[GFN1-xTB (tight binding)] In3PAs2 [P3m1], P3m1 order with 33% unlike pairs: volume per atom = 28 Å³/atom
[SevenNet-l3i5 (machine-learned potential)] monoclinic MoV2HfN4 [P2/m, No. 10], -2.4% biaxial strain parallel to (001): volume per atom = 10 Å³/atom
[GGA-PBE] orthorhombic NiHfGe [Pnma, No. 62]: volume per atom = 15 Å³/atom
[r²SCAN] rock-salt silver bromide [Fm-3m, No. 225], initial space group P21/m: volume per atom = 24 Å³/atom [observed: volume = 24.04 Å³/atom (diffraction)]
[PET-OMAD-S (machine-learned potential)] monoclinic AlGa5N6 [Cm, No. 8], -0.8% biaxial strain parallel to (001): volume per atom = 11 Å³/atom
[MACE-MPA-0 (machine-learned potential)] trigonal Al2YLaO6 [P-3m1, No. 164]: volume per atom = 13 Å³/atom
[GGA-PBE] rock-salt zinc sulphide [Fm-3m, No. 225]: volume per atom = 17 Å³/atom [observed: ZnS (16-layer polytype, P63mc): volume = 19.78 Å³/atom (diffraction)]
[LDA] trigonal TiSi7C8 [P3m1, No. 156]: volume per atom = 11 Å³/atom
[PET-OMat-S (machine-learned potential)] monoclinic NiTiZr2Si4 [Pm, No. 6]: volume per atom = 16 Å³/atom
[PET-OMat-S (machine-learned potential)] tetragonal TiZr3O8 [I-42m, No. 121], -1% biaxial strain parallel to (001): volume per atom = 11 Å³/atom
[GGA-PBE] SnC3 [P-4m2], +0.8% uniaxial strain along [001]: volume per atom = 10 Å³/atom
[GGA-PBEsol] trigonal VMnAsP [P3m1, No. 156], 3 GPa: volume per atom = 13 Å³/atom
[GGA-PBE] monoclinic WSnO5 [Pm, No. 6], +0.75% biaxial strain parallel to (010): volume per atom = 14 Å³/atom
[PW91+SOC] beta-PtTi, 3 GPa: volume per atom = 16 Å³/atom [observed: PtTi (Pm-3m) at ambient pressure: volume = 16.26 Å³/atom (diffraction)]
[GGA-PBEsol] Pd [Im-3m]: volume per atom = 15 Å³/atom [observed: Pd (Fm-3m): volume = 14.71 Å³/atom (diffraction)]
[GGA-PBEsol] trigonal InNaB2C2 [P-3m1, No. 164], 6 GPa: volume per atom = 10 Å³/atom
[LDA] 1T-platinum diselenide: volume per atom = 19 Å³/atom [observed: volume = 20.18 Å³/atom (diffraction)]
[PET-OMat-S (machine-learned potential)] cubic BiCa6SbN2 [Fm-3m, No. 225]: volume per atom = 23 Å³/atom
[MACE-MPA-0 (machine-learned potential)] YNbO4 [P21]: volume per atom = 13 Å³/atom [observed: YNbO4 (C2/c): volume = 12.22 Å³/atom (diffraction)]
[rigid-ion Morse (force field)] cubic zirconium silicate [F-43m, No. 216]: volume per atom = 24 Å³/atom [observed: ZrSiO4 (I41/amd): volume = 10.86 Å³/atom (diffraction)]
[GFN1-xTB (tight binding)] hexagonal MoWS4 [P-6m2, No. 187] (remark: doubtful: it relaxed to a cell whose proportions differ from the given one's by over 8%): volume per atom = 17 Å³/atom
[GGA-PBE] tetragonal TiPbSr2O6 [P4/mmm, No. 123]: volume per atom = 14 Å³/atom
[PW91] Ga2ScB3P6 [P3m1]: volume per atom = 17 Å³/atom
[GGA-PBEsol] β-germanium nitride [P6_3/m, No. 176]: volume per atom = 12 Å³/atom
[r²SCAN] tetragonal ScNa3F2I4 [I4/mmm, No. 139]: volume per atom = 44 Å³/atom
[PET-MAD-S 1.6 (machine-learned potential)] CuPt-ordered In2AsSb: volume per atom = 32 Å³/atom
[GGA-PBEsol] titanium dioxide (anatase): volume per atom = 11 Å³/atom [observed: volume = 12.01 Å³/atom (diffraction)]
[rev-vdW-DF2] hexagonal ZnPbS2 [P-6m2, No. 187], 1 GPa: volume per atom = 27 Å³/atom
[LDA] CsCl-type ScRu: volume per atom = 16 Å³/atom [observed: volume = 16.43 Å³/atom (diffraction)]
[optB88-vdW] cubic SnAuLi2 [F-43m, No. 216], 3 GPa: volume per atom = 17 Å³/atom [observed: SnAuLi2 (F-43m) at ambient pressure: volume = 16.68 Å³/atom (diffraction)]
[GGA-PBEsol] monoclinic VTa3O10 [Pm, No. 6]: volume per atom = 13 Å³/atom
[r²SCAN] tetragonal Al5Cu3Pt2 [P4/mmm, No. 123], +1.5% biaxial strain parallel to (001): volume per atom = 14 Å³/atom